When Br2Co (P-3m1) is calculated with rVV10, the mean atomic volume is 24.6 Å^3/atom.

When delafossite AgAlO2 (R-3m) is calculated with r2SCAN, the a-axis lattice constant is 2.879 angstrom, the lattice parameter c is 18.38 angstrom, the volumetric mass density is 6.299 g/cm^3, the average nearest-neighbour interatomic distance is 1.965 angstrom and the mean nearest-neighbour (NN) distance of aluminum for a coordination number of 6 is 1.917 angstrom. Experimentally, AgAlO2 (R-3m) has a = 2.887, c = 18.316 Å (3-layer polytype, powder XRD).

When a substitutional Li impurity at the Pd site in δ-Al3Pd2 (P-3m1) (1 of 18 replaced) is calculated with HISS, the electronic density of states near the Fermi level (within about 0.4 eV) is 0.200 states/eV per atom.

When a substitutional Te impurity at the Bi site (site 1 of 2) in BiS2 (C2/m) (1 of 12 replaced) is calculated with r2SCAN+D3(BJ), the substitutional energy is 2.03 eV.

We ran PET-OMat-S (machine-learned potential) on Al4AsCu2PSe4 (C222) and found that its Voigt–Reuss–Hill shear modulus is 32.68 GPa, its Young's modulus (Voigt–Reuss–Hill average) is 84.38 GPa, its Γ-point frequency of the computational cell's topmost phonon branch is 411.7 1/cm, its ΔH_mix relative to CuAl2AsSe2 (I-4m2) and CuAl2PSe2 (I-4m2) is 0.414 meV atom⁻¹, its Hill-averaged Poisson ratio is 0.291 and its polycrystalline P-wave velocity is 5.197 km s⁻¹.

We ran HSE06 on a neutral vacant vanadium site (next to 8 V) in MoV3 (Fm-3m) (32-atom supercell, V-rich conditions) (remark: doubtful: it includes the strain energy of another functional's geometry) and found that its ΔE_f is 2.78 eV.

We ran HSE06 on a Ni3Ru4(001) slab (C2/m) (15.2-Å-thick slab) and found that its calculated bandgap is 0.00 eV.

We ran optB88-vdW on a substitutional Mo impurity at the Cu site in stannite Cu2GeS4Zn (I-42m) (1 of 10 replaced) (remark: doubtful: it includes the strain energy of another functional's geometry) and found that its substitutional energy is 1.72 eV.

We ran r2SCAN on an Ag5Cu3(11-20) slab (R3m) (5.6-Å-thick slab) (remark: doubtful: the k-mesh, or the interpolation on it, may be too coarse) and found that its vacuum work function is 4.16 eV.

We ran HSEsol on a sheet of Mo3Se4Te4W (remark: doubtful) and found that its ionisation energy is 5.94 eV.

When scheelite-type F4LiLu is calculated with PBEsol, the Γ-point frequency of the computational cell's topmost phonon branch is 478.8 1/cm.

When Ag4Si2SeSTe4 (Cm) is calculated with PET-MAD-S 1.6 (machine-learned potential), the formation enthalpy is -0.17 eV/atom.